formula & space group & system & method & remark & volume [Å3/atom] & expt. \\
\hline
ZrNbSi$_{2}$As$_{2}$ & P4mm & - & PET-OMat-S (machine-learned potential) & - & 17.3 & - \\
CsRb$_{2}$LiF$_{4}$ & Imm2 & - & GGA-PBEsol & - & 19.9 & - \\
ZnHg$_{3}$W$_{2}$O$_{8}$ & P1 & - & GGA-PBEsol & - & 15.6 & - \\
PbSnTe2 & R3m & - & HISS & - & 35.0 & - \\
In$_{7}$As$_{2}$P$_{5}$ & R3m & - & r²SCAN & - & 26.5 & - \\
TaBiO$_{5}$ & P4/n & - & r²SCAN+D3(BJ) & - & 13.6 & - \\
Sc4S & R-3m & - & r²SCAN & - & 22.8 & - \\
CrAu$_{2}$ & Fmmm & - & HSE & - & 16.9 & - \\
BaAuIn5 & P4/mmm & - & GGA-PBEsol & - & 26.5 & - \\
β-Ga$_{2}$O$_{3}$ & C2/m & - & PET-OMat-S (machine-learned potential) & - & 11.0 & volume = 10.44 Å³/atom (273 K, diffraction) \\
VRhSb & F-43m & at 2.5 GPa & MACE-MPA-0 (machine-learned potential) & - & 18.4 & - \\
stannite Ag$_{2}$CoSnS$_{4}$ & - & - & r²SCAN+rVV10 & not the ground state & 22.1 & - \\